| Formula | Symmetry | Case | Functional | Remark | Result | lab value |
|---|---|---|---|---|---|---|
| HfTaSi(010) | Ima2, no. 46 | 9.5 Å thick film | DFT-PBE | - | work function 3.49 eV | - |
| Sn$_{2}$SiGeO$_{8}$ | Immm, no. 71 | - | DFT-PBE | - | mean electron mass 0.22 electron masses | - |
| Fe$_{2}$CoNi(010) | Cm, no. 8 | 5.0 Å thick film | DFT-PBE | - | work function 4.27 eV | - |
| Ga4TeSeS2 | P3m1, trigonal | neutral selenium monovacancy (V_Se), vs. pure elements, 32 atoms/cell | rev-vdW-DF2 | doubtful: it includes the strain energy of another functional's geometry | defect formation energy 2.77 eV | - |
| Hf3ZrO8 | I-42m | neutral O vacancy (next to 1 Hf and 1 Zr), 24-atom cell | DFT (r2SCAN) | - | largest shift of a host atom 0.237 Å | - |
| MnFeCo(100) | Fmm2, no. 42 | 6.8 Å thick film | DFT-PBEsol | - | theoretical band gap 0.00 eV | - |
| Ga$_{3}$AlP$_{3}$As(010) | Cm, no. 8 | 7.9 Å thick film | DFT-PBE | - | ionization potential 5.37 eV | - |
| CeMg2Si2-type BaPd$_{2}$As$_{2}$ | - | Sb on the As site, 8.33% Sb substitution | DFT (r2SCAN) | - | density of states within about 0.4 eV of the Fermi level 0.467 states/eV per atom | - |
| In4GaAs2Sb3 | Cm | Al substituting for In (site 3 of 4), 1 in 12 | DFT (r2SCAN) | - | theoretical gap between filled and empty levels 0.000 eV | - |
| ordered Sn$_{0.5}$Si$_{0.5}$O$_{2}$ | Cmmm, no. 65 | Cl on the O site (3-fold site), 1 out of 16 | DFT (r2SCAN) | doubtful: it includes the strain energy of another functional's geometry | substitution energy 7.04 eV | - |
| In3Al2P5 | Cm | - | DFT-PBEsol | - | lattice constant a 6.989 Å; lattice constant b 4.047 Å; lattice constant c 16.66 Å; density 3.937 g/cm³; mean distance to the nearest neighbour 2.442 Å; mean distance from In to its 4 nearest neighbours 2.515 Å | - |
| ordered AlP$_{0.5}$As$_{0.5}$(11$\bar{2}$0) | P3m1, no. 156 | 4.0 Å thick film | PET-MAD-S 1.6 (machine-learned potential) | - | surface energy 0.69 J/m² | - |
| FeSb2 | Pnnm | (010) surface, 12.9 Å film | DFT-PBEsol | doubtful | density of states within about 0.2 eV of the Fermi level 0.677 states/eV per atom | - |
| AgSnSe$_{2}$ | R$\bar{3}$m, no. 166 | neutral B in an interstitial position, vs. pure elements, 28 atoms/cell | SevenNet-l3i5 (machine-learned potential) | - | defect formation energy 1.05 eV | - |
| Pb$_{3}$ZrTi$_{2}$O$_{9}$ | P4mm, no. 99 | In on the Ti site (site 2 of 2), 1 out of 4 | DFT-PBE | - | lattice constant a 3.931 Å; lattice constant c 14.36 Å; mean distance from the doped site to its nearest neighbour 2.084 Å; change in volume per atom 2.985 % | - |
| AgAuSSe | R3m | - | DFT (LDA) | - | lattice constant a 3.981 Å; lattice constant c 19.76 Å; density 7.641 g/cm³; mean distance to the nearest neighbour 2.397 Å; shortest distance between two atoms 2.337 Å | - |
| ZrTa$_{2}$C$_{3}$(10$\bar{1}$0) | P$\bar{3}$m1, no. 164 | 5.5 Å thick film | DFT-PBE | - | work function 4.64 eV | - |
| rock-salt NaF | - | Hg on the Na site, 1 out of 16 | DFT (r2SCAN) | - | theoretical widest gap near the Fermi level 3.473 eV; theoretical gap between filled and empty levels 0.532 eV | undoped NaF (Fm-3m): band gap 11.5 eV (approximate) |
| CdZnW2O8 | P2 | neutral O vacancy (site 4 of 4), 24-atom cell, from the pure elements | DFT-PBE | doubtful: it includes the strain energy of another functional's geometry | defect formation energy 4.40 eV | - |
| Cd$_{3}$HgZnTe$_{5}$(010) | Cm, no. 8 | 9.1 Å thick film | DFT-PBEsol | - | electron affinity 3.90 eV | - |
| TiCuAl$_{2}$(100) | Imm2, no. 44 | 6.8 Å thick film | DFT-PBE | - | surface energy 1.47 J/m² | - |
| ordered Zn$_{0.75}$Cd$_{0.25}$S | P$\bar{4}$3m, no. 215 | - | DFT-PBE | - | energy of formation -0.77 eV per atom | - |
| Hf$_{2}$WTiO$_{8}$ | Cmmm, no. 65 | - | DFT-PBEsol | doubtful | density of states within about 0.4 eV of the Fermi level 0.508 states/eV per atom | - |
| TaMoCo$_{2}$(110) | Pmmm, no. 47 | 6.5 Å thick film | DFT-PBEsol | - | work function 4.90 eV | - |
| NiSn$_{4}$ | Ccce, no. 68 | - | DFT-PBEsol | - | theoretical band gap 0.00 eV | - |
| CSi$_{7}$ | Pmm2, no. 25 | In on the C site, 1 out of 4 | r²SCAN+SOC | - | substitution energy 0.23 eV | - |
| SrMg$_{2}$As$_{2}$ | P$\bar{3}$m1, no. 164 | Sb on the Mg site, at a (0001) biaxial strain of -3% (ordered structure's axes), site fraction 1/12 | DFT-PBE | doubtful | substitution energy 2.82 eV | - |
| YAlO$_{3}$ | R$\bar{3}$c, no. 167 | - | DFT-PBE | - | mean electronic relative permittivity 4.238; long-wavelength refractive index (mean over directions) 2.059; birefringence (extraordinary less ordinary index) -0.046 | YAlO3 (Pnma): size of the birefringence 0.017 (single crystal, at 589 nm); YAlO3 (orthorhombic distorted perovskite (Pbnm), Pnma): electronic permittivity 3.677 (single crystal, along a, 300 K, spectroscopic ellipsometry); YAlO3 (perovskite): refractive index 1.94 (emission peak 347 nm) |
| ordered InSe$_{0.5}$S$_{0.5}$ | P$\bar{3}$m1, no. 164 | two-dimensional structure, number of layers: 3 | HSE06@PBE | - | theoretical smallest direct gap 1.652 eV | - |
| MgSnN$_{2}$(11$\bar{2}$0) | P$\bar{6}$m2, no. 187 | 5.6 Å thick film | WC | - | theoretical band gap 0.00 eV | bulk MgSnN2 (alloy, Fm-3m): band gap 2.3 eV |
| Ti$_{6}$CN$_{5}$(010) | C2/m, no. 12 | 9.0 Å thick film | optB88-vdW | - | work function 3.05 eV | - |
| AgTaS$_{3}$ | Cmcm, no. 63 | Mo on the Ta site, 1 out of 6 | r²SCAN+rVV10 | doubtful: it includes the strain energy of another functional's geometry | substitution energy 2.09 eV | - |